Simulation summary

Within PBEsol, tetragonal Ba<sub>3</sub>AlNbO<sub>7</sub> (space group I4mm, tetragonal) is found to have an a-axis length of 3.980 Å and a lattice constant c of 21.87 Å.
The neutral zirconium vacancy (VZr) in tetragonal ordered Hf<sub>0.5</sub>Zr<sub>0.5</sub>O<sub>2</sub> (space group P-4m2, tetragonal) (24-atom simulation cell, with respect to the elemental phases) was studied in MACE-MPA-0+D3(BJ) (machine-learned potential), where its ΔE<sub>f</sub> equals 16.14 eV.
Within PBE, the (11-20) surface of CaCu2ZrSn2 (space group R3m) (9.0 Å film) is found to have a nearest-neighbor distance averaged over all atoms of 2.690 Å, a film thickness t from the outermost nuclear positions of 7.193 Å and a smallest interatomic separation of 2.603 Å.
Within PBE, cubic ordered Mg<sub>0.5</sub>Cd<sub>0.5</sub>In<sub>2</sub>O<sub>4</sub> (space group F-43m, cubic) is found to have a heat of formation of -1.61 eV per atom.
Within PBEsol+D3, a sheet of BiSbI6 (space group R3) (2 layers) is found to have a calculated VBM–CBM gap of 2.17 eV.
monoclinic ordered AlP<sub>0.4</sub>As<sub>0.6</sub> (space group Cm, monoclinic) was studied in PBE, where its calculated largest E<sub>g</sub> near the Fermi energy equals 1.419 eV and its calculated electronic gap between occupied and empty levels equals 1.419 eV.
Within LDA, rhombohedral LaBi<sub>2</sub>FeO<sub>6</sub> (space group R3, rhombohedral) is found to have a maximum site-projected spin moment of 4.067 Bohr magnetons.
Within PBE, the (11-20) face of trigonal ordered Mg<sub>0.5</sub>Zn<sub>0.5</sub>O (space group P3m1, trigonal) (t<sub>film</sub> = 9.9 Å) is found to have a CBM depth below vacuum of 3.68 eV.
Within PBEsol, the (110) face of orthorhombic LaBi<sub>2</sub> (space group Cmce, orthorhombic) (t<sub>film</sub> = 4.6 Å) is found to have a nearest-neighbor distance averaged over all atoms of 3.103 Å, a film thickness t from the outermost nuclear positions of 5.402 Å and a smallest interatomic separation of 2.987 Å.
Experimentally, Sb (rhombohedral, R-3m) has a work function of 4.6 eV. Within PBE, the (0001) face of A7 Sb (t<sub>film</sub> = 18.4 Å) is found to have an electron work function of 4.05 eV.
In experiments on SnO (P4/nmm), the volume is 17.48 Å³/atom (diffraction). tetragonal SnO was studied in PBE+D3(BJ), where its volume equals 17.5 Å3/atom.
Within r2SCAN, a neutral Cl vacancy in Na3OCl (space group Pm-3m) (40-atom cell) is found to have a mean radial shift ⟨Δr⟩ of the defect's first neighbours (negative if inward) of 0.038 Å and a maximum host-atom displacement of 0.038 Å.